Calculations on Tl4Nb2S11 (P-1) with optB88-vdW yield a length of lattice vector a of 7.866 Å, a b-axis lattice constant of 8.903 Å, a unit cell dimension c of 13.353 Å, a unit cell angle ∠(b, c) of 72.40 deg, an angle β between lattice vectors a and c of 88.88 deg and a γ of 85.99 deg. Calculations on Hf3Si2 (P4/mbm) with r2SCAN+rVV10 yield a cell volume per atom of 17.8 Å^3/atom. With r2SCANh, we obtain for zircon DyVO4 an orientation-averaged shear modulus G of 56.0 GPa, an effective isotropic Young modulus Y of 149 GPa, an isotropic Poisson ratio ν of 0.332, a c11 of 270 GPa, a c12 of 51.2 GPa and a c13 of 92.4 GPa. In experiments on it, the C11 is 242 GPa (tetragonal I4_1/amd, 298 K, Brillouin scattering) and the C12 is 50 GPa. Calculations on BaMn2As2 (I4/mmm) (at the r2SCAN geometry) with r2SCAN0 yield a theoretical VBM–CBM gap of 1.89 eV. In experiments on it, the band gap is 0.86 eV (single crystal, infrared transmission). With r2SCANh, we obtain for 3R-CuAlO2 a length of lattice vector a of 2.841 Å and a unit cell dimension c of 16.901 Å. In experiments on it, a = 2.852, c = 16.83 Å (delafossite, powder X-ray diffraction). With GGA-PBEsol, we obtain for BaHo2ZnO5 (Pnma) (remark: of the electrons alone, at long wavelengths) a refr. index of 2.15 and a refractive index anisotropy (Δn) of 0.0240. With BLYP, we obtain for chalcopyrite CdSnAs2 a compressional wave velocity v_p of 3.66 km/s, a shear-wave speed of 2.07 km/s and a Debye temperature of 215 K. Experimentally, it has a transverse speed of sound of 2.06 km/s and a Debye temperature of 234.4 K (T -> 0 K). Calculations on zinc blende CdS (F-43m) with vdW-DF2 yield an incompressibility of 46 GPa. Experimentally, CdS (greenockite, P63mc) has a bulk modulus of 62.7 GPa (single crystal, 298 K, adiabatic). Calculations on NiWO4 (P2/c) with r²SCAN yield a heat of formation of -2.00 eV/atom. As measured, NiWO4 (P2/c) has a formation enthalpy of -1128.4 kJ/mol (298 K). With RPA, we obtain for cubic TiC (at the r2SCAN geometry) (remark: from hcp Ti) a heat of formation of -0.91 eV/atom. Measurements on it find a formation enthalpy of -183.5 kJ/mol (298 K). With r²SCAN, we obtain for Ca3ZrSi2O9 (P2_1/c) (r2SCAN-D4 optimized structure) an optical permittivity ε_opt of 3.13. With optB88-vdW, we obtain for AlCl3 (C2/m) a length of lattice vector a of 5.960 Å, a b-axis lattice constant of 10.315 Å, a unit cell dimension c of 6.118 Å and an angle β between lattice vectors a and c of 108.55 deg. When AlCl3 (C2/m) is measured, a = 5.914, b = 10.234, c = 6.148 Å (diffraction structure refinement, on the paper's own axes). With RPA, we obtain for CaF2 (Fm-3m) (at the r2SCAN geometry) an incompressibility of 89 GPa. Measurements on it find a bulk modulus of 81 GPa (fluorite). With rVV10, we obtain for antifluorite Mg2Sn (Fm-3m) an orientation-averaged shear modulus G of 25.5 GPa, an effective isotropic Young modulus Y of 62.9 GPa, an isotropic Poisson ratio ν of 0.232, a c11 of 66.3 GPa, a c12 of 25.5 GPa and a c13 of 25.5 GPa. In the lab, it shows a shear modulus of 34.2 GPa (Voigt average from measured stiffnesses), a C11 of 82.4 GPa and a C12 of 20.8 GPa (sound velocities). With BEEF-vdW, we obtain for 2H-SnS2 a length of lattice vector a of 3.720 Å and a unit cell dimension c of 6.413 Å. When it is measured, a = 3.64 Å (hP3). With SCAN, we obtain for TlAsS2 (P21/c) a heat of formation of -0.33 eV/atom. With HSE06, we obtain for tetragonal BiOI (P4/nmm) a cell volume per atom of 26.6 Å^3/atom. In experiments on BiOI (P4/nmm), the volume is 24.16 Å³/atom (diffraction). With G₀W₀@r2SCAN, we obtain for orthorhombic I (Cmce) (on the r2SCAN+rVV10 structure) a theoretical minimum direct band gap of 2.31 eV. When I (Cmce) is measured, the band gap is 1.25 eV. Calculations on calomel (HgCl) with HSEsol (remark: the highest polar mode's) yield an ω_TO(Γ) of 248 cm⁻¹. Calculations on Eu (Im-3m) with revPBE+D3 (remark: in its own antiferromagnetic order) yield a net spin moment of 0.00 μ_B/atom. With r2SCANh, we obtain for AgTe (Pnma) a length of lattice vector a of 20.161 Å, a b-axis lattice constant of 8.958 Å and a unit cell dimension c of 4.749 Å. In the lab, it shows a = 20.1, b = 8.882, c = 4.614 Å (diffraction, on the paper's own axes). Calculations on zinc-blende GaN (F-43m) with SCAN (remark: without LO-TO splitting) yield a highest optical phonon frequency at Γ of 547 cm⁻¹. In experiments on it, the highest zone-centre phonon is 552 cm⁻¹. Calculations on Li2MoO3(TeO3) (P21/c) (on the r2SCAN structure) with HSE06 yield a theoretical VBM–CBM gap of 4.26 eV. Calculations on Li2GeO3 (Cmc2_1) with r2SCAN0 yield an incompressibility of 79 GPa. Calculations on α-quartz-type GaAsO4 (P3_121) with r²SCAN yield a cell volume per atom of 13.8 Å^3/atom. Experimentally, it has a volume of 13.61 Å³/atom (173 K, diffraction). With revPBE+D3, we obtain for Re2Al (I4/mmm) a length of lattice vector a of 2.967 Å and a unit cell dimension c of 9.496 Å. In the lab, Re2Al (I4/mmm) shows a = 2.98, c = 9.58 Å (powder). Calculations on pyrite-type SiAs2 (Pa-3) with SCAN yield a heat of formation of 0.03 eV/atom. Experiment gives SiAs2 (Pbam) a formation enthalpy of -11.1 kJ/mol (298 K, direct synthesis drop calorimetry). With r2SCANh, we obtain for Bi2CdS4 (C2/m) (structure from r2SCAN with the rVV10 vdW correction) a theoretical VBM–CBM gap of 2.10 eV. With LDA, we obtain for Cs2AgF4 (Cmce) a heat of formation of -2.28 eV/atom. Calculations on Y3Ga5O12 garnet with r²SCAN yield an incompressibility of 174 GPa. In the lab, Y3Ga5O12 (Ia-3d) shows a bulk modulus of 175 GPa (garnet, single crystal, from measured elastic constants, Brillouin scattering). Calculations on orthorhombic SiS2 (Ibam) with B3LYP (remark: it relaxed far from the starting structure) yield a theoretical minimum direct band gap of 5.32 eV. With BLYP, we obtain for CrBr3 (R-3) (remark: it relaxed far from the starting structure) a length of lattice vector a of 6.604 Å and a unit cell dimension c of 33.971 Å. Measurements on it find a = 6.302 Å (rhombohedral BiI3-type).